columbite-type nickel metavanadate in Pbcn
functional: r2SCAN+U
mean atomic volume: 9.8 Å^3/atom
lab value: NiV2O6 (P-1): volume = 10.88 Å³/atom (diffraction)

Fe5Rh3 in Im-3m
functional: r²SCAN
K0: 209 GPa

mullite-type Bi2Ga4O9
functional: HSE06
computed direct band gap: 4.22 eV
lab value: band gap = 2.75 eV (powder)

Mn11Pd21 in P4/mmm
functional: r²SCAN
K0: 152 GPa

Ca2BiMnO6(221) in Cmc2_1
functional: r²SCAN
remark: may be polar
specific surface energy: 0.74 J/m^2

Rb6O2Te in Fm-3m
functional: r²SCAN
theoretical density: 3.22 g/cm3
E_compound − E_competing phases: 87 meV atom⁻¹
E_coh per atom: 2.42 eV/atom

MnOs in Pm-3m, double counting: fixed, bands: r2scan, kelvin: 600
functional: r2SCAN+DMFT at 600 K with a fixed double counting, paramagnetic
computed paramagnetic-phase band gap from dynamical mean-field theory: 0.0 eV
largest single-axis instantaneous local moment from dynamical mean-field theory: 2.94 Bohr magnetons

YFeW2O8 in P-1
functional: r2SCAN+U
remark: the magnetic order is undecided
net spin moment: 0.25 Bohr magnetons per atom

magnesium sulphate in Pnma
functional: HSE06
computed direct band gap: 7.98 eV

Fe8Pt in I4/mmm
functional: r²SCAN
E_f: -0.11 eV/atom

rock-salt tin monotelluride in Fm-3m
functional: r2SCAN+rVV10
net spin moment: 0.00 Bohr magnetons per atom

Li4Fe7O12 in P2_1
functional: r2SCAN+U
E_f: -1.80 eV/atom

SmRhGe3 in I4mm, (100) surface
functional: r²SCAN
specific surface energy: 0.99 J/m^2

SmHfF7 in P2_1
functional: r2SCAN+rVV10
K0: 32 GPa

Li3BiZn2O6 in C2/m
functional: r²SCAN
E_f: -1.64 eV/atom

Mg3MoN4 in Pmn2_1
functional: AMSET (on r2SCAN's bands)
electron drift mobility in the PV cell: 9.1 cm2/V·s
μp in the cell: 9.7 cm2/V·s

Sr2RuNbO6(001) in I4/m
functional: r²SCAN
specific surface energy: 1.32 J/m^2

NaGeN in P63mc
functional: AFQMC on cohesion (with the RPA's size correction)
auxiliary-field QMC cohesive energy E_coh: 3.554 eV/atom
correlation fraction of the cohesive energy (E_coh^corr/E_coh): 55 %

CoBe3(213) in I4/mmm
functional: r²SCAN
specific surface energy: 2.74 J/m^2

beta-Li2TiO3 in C2/c
functional: r²SCAN
theoretical density: 3.46 g/cm3
E_compound − E_competing phases: -58 meV atom⁻¹
E_coh per atom: 5.59 eV/atom
lab value: density = 3.46 g/cm³

AsPO4 in Pnma
functional: QSGW with the vertex
Eg (QSGW with vertex corrections): 8.76 eV
vertex-corrected QSGW direct band gap: 8.76 eV

LiCaP3O9 in P-1
functional: HSE06
computed direct band gap: 7.85 eV

SrAl2Sb2O7 in R-3
functional: r²SCAN
modulus of rigidity: 30 GPa
elastic modulus: 79 GPa

ordered Cd0.125Zn0.875Se in F-43m
functional: HSE06
E_f: -0.85 eV/atom